We ran DFT (r2SCAN) on ZrCoZn5 in #123 and found that its calculated electronic band gap is 0.00 eV. When monoclinic Cu2SiS3 in #9 is calculated with DD-RSH-CAM, the calculated electronic band gap is 3.03 eV. In the lab, Cu2SiS3 (Cc) shows a band gap of 2.56 eV (powder). When RuNi2Pt2Pd in #123 is calculated with HSEsol, the calculated electronic band gap is 0.00 eV. We ran HISS on Sr2ZrPt3Sb4 in #115 and found that its calculated electronic band gap is 0.00 eV. We ran hybrid DFT (HSE06) on Ta3W in #71 and found that its calculated electronic band gap is 0.00 eV. We ran hybrid DFT (HSE06) on Li3TaO4 in Pmma and found that its calculated electronic band gap is 2.35 eV. Experiment gives Li3TaO4 (alloy, Fm-3m) a band gap of 4.65 eV. We ran HSEsol on MgPt2Ni in #123 (spins alternating (100) planes) and found that its calculated electronic band gap is 0.00 eV. We ran BEEF-vdW on Ir7Ni3 in #12 (+2.25% biaxial strain in the (001) plane, other dimensions held) and found that its calculated electronic band gap is 0.00 eV. We ran r2SCAN+D3(BJ) on AgCd2AlSe4 in Pmm2 (remark: doubtful: the gap is so narrow that the bands may be crossed or inverted) and found that its calculated electronic band gap is 0.10 eV. When BaTi2InO6 in #8 (on the lattice of BaTi2AlO6) is calculated with PBEsol+DMFT, the calculated electronic band gap is 0.99 eV. When CuReO4 in #110 is calculated with hybrid DFT (HSE06), the calculated electronic band gap is 2.99 eV. We ran PBE0 on matlockite-type BaFI in #129 and found that its calculated electronic band gap is 5.61 eV. We ran LAK on CoNiSi2 in #4 and found that its calculated electronic band gap is 0.00 eV. When Cu5WSi4 in #123 is calculated with r2SCAN+rVV10, the calculated electronic band gap is 0.00 eV. When C6H8N10O10 in #2 (-1.6% biaxial strain in the (010) plane) is calculated with DFT-LDA, the calculated electronic band gap is 2.49 eV. We ran hybrid DFT (HSE06) on antiperovskite Ca3SnO in #221 and found that its calculated electronic band gap is 0.45 eV. We ran optB86b-vdW on Na2LiCu3Ge6 in #155 and found that its calculated electronic band gap is 0.00 eV. We ran DFT (PBEsol) on Ag2BiSbSe4 in #67 and found that its calculated electronic band gap is 0.00 eV. When BaFeCoP2 in #119 is calculated with HISS, the calculated electronic band gap is 0.00 eV. We ran hybrid DFT (HSE06) on Sc2YS in R-3m and found that its calculated electronic band gap is 0.00 eV. We ran DFT (PBEsol) on Sn3As4 in #215 (at 2 GPa) and found that its calculated electronic band gap is 0.33 eV. When TlPtAsO6 in P312 is calculated with DFT (r2SCAN), the calculated electronic band gap is 0.46 eV. We ran DFT (PBEsol) on Hf3GaN2 in Immm and found that its calculated electronic band gap is 0.00 eV. When Al2NbVO8 in Pmma (-1.2% biaxial strain in the (001) plane) is calculated with hybrid DFT (HSE06), the calculated electronic band gap is 4.61 eV.